| Crystal | Space group | Case | experiment | Method | Remark | Result |
|---|---|---|---|---|---|---|
| Al₂As₅Ga₂In | Cm | - | - | GGA-PBE | - | theoretical lowest direct bandgap 0.537 eV |
| Ag3In3SnSb | Pm | -1.2% biaxial strain in the (010) plane | - | r²SCAN | - | volume 23.8 Å3/atom |
| AgCd₃CoPd₃ | P4mm | - | - | PET-OMat-S (machine-learned potential) | - | B_0 94 GPa |
| NaCuSe | P4/nmm | -1% uniaxial strain along [110] | unstrained NaCuSe (P4/nmm): volume = 19.11 Å³/atom (diffraction) | CHGNet 0.3.0 (machine-learned potential) | - | volume 19.1 Å3/atom |
| BHg₄Mn₈ | Fd3̄m | - | - | GGA-PBE | - | magnetic moment 2.40 μB per atom |
| AuBr₂ClCs | Cm | +2% biaxial strain in the (100) plane | - | LAK | - | theoretical lowest direct bandgap 0.585 eV |
| BiBr₄Cu | Cmmm | - | - | SevenNet-l3i5 (machine-learned potential) | doubtful: it relaxed to a cell whose proportions differ from the given one's by over 8% | softest optical mode frequency at q = 0 (negative if unstable) -33.05 cm⁻¹ |
| GeTe | P6₃/mmc | - | - | PET-OMat-S (machine-learned potential) | doubtful: it includes the strain energy of another functional's geometry | energy difference ΔE vs. the rock salt (B1) structure 39.74 meV/atom |
| MgO₆Zn₅ | P3m1 | +2% biaxial strain in the (0001) plane | - | GGA-PBE | - | electron effective mass m* 0.17 m₀ |
| ZrO2 | P42/nmc | +3% uniaxial strain along [110], other dimensions held | - | PET-MAD-S 1.6 (machine-learned potential) | - | energy relative to the unstrained structure 13.95 meV/atom; uniaxial stress (+ tensile, − compressive) 12.86 GPa |
| Ge₂HfO₈Zr | I4̄ | - | - | GGA-PBEsol | - | B_0 227 GPa |
| FeNiO₂ | P3m1 | - | - | GGA-PBEsol | doubtful: it includes the strain energy of another functional's geometry | E_form -0.65 eV/atom |
| ordered Ge₀.₅Si₀.₅O₂ | C2 | - | - | GGA-PBEsol | - | cell length a 8.908 Å; lattice constant b 5.037 Å; unit-cell edge length c 8.431 Å; theoretical density 2.892 g cm⁻³; ⟨d_NN⟩ 1.687 Å; lattice parameter β (conventional cell) 90.83 ° |
| ordered W₀.₅Mo₀.₅Se₂ | - | 2D form | - | GGA-PBE | - | theoretical lowest direct bandgap 1.465 eV |
| Pd3Sn | P-6m2 | - | - | GGA-PBE | - | density of states within about 0.2 eV of the Fermi energy 0.711 states/eV per atom; average Fermi velocity 3.933 10⁵ m/s |
| HfSiS | P4/nmm | - | a = 3.52, c = 8 Å (tetragonal PbFCl type) | GGA-PBEsol | - | cell length a 3.495 Å; unit-cell edge length c 7.935 Å; theoretical density 8.179 g cm⁻³; ⟨d_NN⟩ 2.572 Å |